Simulation summary

zirconium germanate (ZrGeO₄) [No. 65] | MACE-MPA-0 (machine-learned potential) | bulk modulus B 196 GPa; vs observed: ZrGeO4 (I41/a): bulk modulus = 238 GPa
Cd₃Zn₄Se₇ [No. 160], (0001)-plane biaxial strain: +1% | DFT-PBEsol | E_strained − E_unstrained 1.540 meV/atom | average in-plane normal stress (+ tensile, − compressive) 0.989 GPa
NiAs-type magnesium selenide [No. 194], (0001)-plane biaxial strain: -1.5% | DFT-PBEsol | volume 20 Å3/atom
B1 strontium oxide | rigid-ion Morse (force field) | volume 17 Å3/atom; vs observed: volume = 17.01 Å³/atom (diffraction)
K₂Ba₂GaBO₆ [No. 8] | DFT-HSE06 (remark: doubtful: the cell and its end members may not have kept one structure) | energy of mixing ΔE_mix (reference states: KBaBO₃ and KBaGaO₃, both in space group C2/m) 33.82 meV/atom
TiVIr₂O₈ [No. 71] | DFT-r2SCAN | volume 10 Å3/atom
ScZn₂ [No. 191] | SevenNet-0 (machine-learned potential) | Hill-averaged shear modulus G_H 24.84 GPa | VRH Young's modulus 67.81 GPa | largest normal-mode wavenumber at the simulation cell's Brillouin-zone center 202.5 cm-1 | Poisson's ratio (Hill) 0.365 | longitudinal acoustic velocity (polycrystalline average) 4.595 km s⁻¹ | polycrystalline transverse sound velocity 2.119 km s⁻¹
CsLiCdF6 [P312] | MS0 | volume 18 Å3/atom
Hf₂TeSe₄S₂ [No. 5] | mBEEF | conduction-band effective mass 1.20 m_0
MnPd2Pb [Fm-3m], +2.4% biaxial strain in the (001) plane | DFT-HSE06 | volume 18 Å3/atom
In₅GaAsP₃Sb₂ [No. 1] | MACE-MPA-0+D3(BJ) (machine-learned potential) | Hill-averaged shear modulus G_H 21.98 GPa | VRH Young's modulus 58.71 GPa | largest normal-mode wavenumber at the simulation cell's Brillouin-zone center 318.7 cm-1 | energy of mixing ΔE_mix (reference states: In₅GaP₄Sb₂ and In₅GaAs₄Sb₂, both in space group C222) -2.720 meV/atom | Poisson's ratio (Hill) 0.335 | empirically estimated Vickers hardness 3.319 GPa
BaSr₂W₂O₉ [No. 160] | DFT-r2SCAN | largest normal-mode wavenumber at the simulation cell's Brillouin-zone center 895.7 cm-1
Bi₂Br₄ICl [No. 8] | MACE-MPA-0+D3(BJ) (machine-learned potential) | lowest ω_opt(Γ) (< 0 if imaginary) 33.74 cm-1
V₂SiSb₃ [No. 115] | AM05 | mean density of states in a window of roughly ±0.2 eV centred on E_F 0.629 states/eV per atom
Ba2MnZn2P2O2 [I4/mmm], on the lattice of Ba2MnZn2As2O2 | PBEsol+DMFT | largest long-lived d-shell local moment in the paramagnetic state 4.702 μB | largest equal-time local magnetic moment of any d shell 4.731 μB
Gd₃ScO [No. 221], at p = 3 GPa | AM05+U (remark: not the ground state) | mean density of states in a window of roughly ±0.2 eV centred on E_F 0.886 states/eV per atom | degree of spin polarisation around E_F -16.33 % | largest on-site spin moment 7.000 μB
BaRu₂GeAs [No. 107] | DFT-HSE06 | calculated E_g 0.0 eV
Pt3Cd [P4/mmm] | DFT-PBEsol | lowest ω_opt(Γ) (< 0 if imaginary) 69.23 cm-1 | e-ph resistivity at 300 K (I ∥ ab) 10.94 μΩ·cm | c-axis resistivity due to electron-phonon scattering at 300 K 29.65 μΩ·cm | λ 0.417 | mean free path of electrons at 300 K 7.337 nm
HfIn₂Al [No. 119] | DFT-r2SCAN | a-axis lattice constant 4.152 Å | unit-cell edge length c 9.469 Å | crystallographic density D_x 8.852 g/cm3 | average nearest-neighbour interatomic distance 2.936 Å
InGeAsS [No. 156] | r²SCAN+rVV10 | E_form -0.4 eV/atom
MgZnO₂ [No. 156] | DFT-r2SCAN | volume 12 Å3/atom
Cd₃Hg₃Se₂Te₄ [No. 21] | DFT-r2SCAN | crystallographic density D_x 6.695 g/cm3 | average nearest-neighbour interatomic distance 2.756 Å | a-axis lattice constant 6.441 Å | lattice constant b 19.21 Å | unit-cell edge length c 6.443 Å | mean separation ⟨d⟩ between mercury and its 4 closest neighbors 2.793 Å
famatinite-type Cu₃AsSe₄, +3% shear deformation between [110] and [001] | r²SCAN+D4 | mean density of states in a window of roughly ±0.2 eV centred on E_F 0.247 states/eV per atom | E_strained − E_unstrained 2.196 meV/atom | shear stress σ_s 1.105 GPa
GeSiO4 [Cmmm], at 6 GPa | DFT-r2SCAN (remark: without LO-TO splitting) | ω_max(Γ) 933 cm-1